First-principles data

HfNbC [R3m] by PBEsol -> resistivity times mean free path, ρλ (mean over directions) 10.71 10⁻¹⁶ Ω m², resistivity times mean free path, ρλ (in the basal plane) 12.25 10⁻¹⁶ Ω m², resistivity times mean free path, ρλ (along c) 8.564 10⁻¹⁶ Ω m², Poisson's ratio (Hill average) 0.373, longitudinal speed of sound in a polycrystal 4.870 km/s, transverse speed of sound in a polycrystal 2.192 km/s
MoVC [P3m1] by r2SCAN -> resistivity times mean free path, ρλ (mean over directions) 9.395 10⁻¹⁶ Ω m², resistivity times mean free path, ρλ (in the basal plane) 10.28 10⁻¹⁶ Ω m², resistivity times mean free path, ρλ (along c) 8.018 10⁻¹⁶ Ω m², Poisson's ratio (Hill average) 0.251, longitudinal speed of sound in a polycrystal 7.854 km/s, transverse speed of sound in a polycrystal 4.527 km/s
TiTaGe2 [P4/mmm] by PBEsol -> resistivity times mean free path, ρλ (mean over directions) 12.66 10⁻¹⁶ Ω m², resistivity times mean free path, ρλ (in the basal plane) 13.08 10⁻¹⁶ Ω m², resistivity times mean free path, ρλ (along c) 11.89 10⁻¹⁶ Ω m², Poisson's ratio (Hill average) 0.331, longitudinal speed of sound in a polycrystal 4.895 km/s, transverse speed of sound in a polycrystal 2.459 km/s
MoCoAgCu [I-4m2], on the lattice of MoCoNiCu by PBEsol -> resistivity times mean free path, ρλ (mean over directions) 11.45 10⁻¹⁶ Ω m², resistivity times mean free path, ρλ (in the basal plane) 9.217 10⁻¹⁶ Ω m², resistivity times mean free path, ρλ (along c) 22.17 10⁻¹⁶ Ω m²
NbTiCN [P3m1] by PBEsol -> resistivity times mean free path, ρλ (mean over directions) 12.04 10⁻¹⁶ Ω m², resistivity times mean free path, ρλ (in the basal plane) 12.88 10⁻¹⁶ Ω m², resistivity times mean free path, ρλ (along c) 10.66 10⁻¹⁶ Ω m², Poisson's ratio (Hill average) 0.251, longitudinal speed of sound in a polycrystal 8.792 km/s, transverse speed of sound in a polycrystal 5.067 km/s; vs observed: NbTiCN (alloy, Fm-3m): Poisson's ratio 0.22 (sound velocity)
TaIr2Al [P4/mmm] by PBEsol -> resistivity times mean free path, ρλ (mean over directions) 8.978 10⁻¹⁶ Ω m², resistivity times mean free path, ρλ (in the basal plane) 8.658 10⁻¹⁶ Ω m², resistivity times mean free path, ρλ (along c) 9.695 10⁻¹⁶ Ω m², Poisson's ratio (Hill average) 0.276, longitudinal speed of sound in a polycrystal 5.231 km/s, transverse speed of sound in a polycrystal 2.908 km/s
TiTaW2 [P4/mmm] by PBEsol -> resistivity times mean free path, ρλ (mean over directions) 4.705 10⁻¹⁶ Ω m², resistivity times mean free path, ρλ (in the basal plane) 4.796 10⁻¹⁶ Ω m², resistivity times mean free path, ρλ (along c) 4.533 10⁻¹⁶ Ω m², Poisson's ratio (Hill average) 0.370, longitudinal speed of sound in a polycrystal 4.568 km/s, transverse speed of sound in a polycrystal 2.075 km/s
Li3Au [Fm-3m] by r2SCAN (remark: doubtful: the differences between the cells may be largely numerical noise or rounding) -> resistivity times mean free path, ρλ (mean over directions) 12.53 10⁻¹⁶ Ω m²